Simulation summary

When In2Ga3AlP6 (Cm) (at 9 GPa) is calculated with DFT (LDA), the volume is 17.8 Å³/atom.
When AuBe5-type ZrNi5 (F-43m) is calculated with DFT-PBEsol, the formation energy is -0.34 eV/atom. Experimentally, it has a formation enthalpy of -209.9 kJ/mol (powder, calorimetry).
When ordered AlSe0.5S0.5 (P-6m2) (-0.75% (0001) biaxial strain) is calculated with PBE+D3(BJ), the volume is 22.7 Å³/atom.
We ran vdW-DF-cx on a 2D sheet of NbWMo2S5Se3 (+2% in-plane biaxial strain) and found that its calculated band gap is 0.00 eV.
When In2Ga2P3Sb (Amm2) (under uniaxial strain of -2.4% in the [100] direction) is calculated with DFT (LDA), the volume is 24.2 Å³/atom.
When ordered Ga1.5Al0.5O3 (Cm) (-1.6% (001) biaxial strain) is calculated with DFT-PBEsol, the longest distance from Ga to its first shell of neighbours is 2.068 Å and the strain normal to the (001) plane is 1.065 %.
When BaMnO3 (R3m) (+3% biaxial strain in the (0001) plane) is calculated with DFT-r2SCAN (remark: doubtful), the hole mass (harmonic mean over directions) is 2.519 m_e.
We ran DFT-PBEsol on InGa2N2Sb (Imm2) (-2% biaxial strain in the (001) plane) and found that its calculated band gap is 0.00 eV.
We ran DFT-PBE on CaTl2Si2 (P4mm) (+1% biaxial strain in the (110) plane) (remark: doubtful) and found that its density of states within about 0.2 eV of the Fermi level is 0.271 states/eV per atom.
When antifluorite K2Te (+1% biaxial strain in (110), no Poisson relaxation) is calculated with PBE0@PBE, the calculated smallest direct gap is 3.510 eV.
We ran DFT-PBEsol on monoclinic In2Ge2O7 (+3% biaxial strain in (001), no Poisson relaxation) and found that its mean in-plane stress, positive in tension is 8.312 GPa.
We ran DFT-PBE on Hf10CrSb5 (I422) and found that its volume is 21.2 Å³/atom.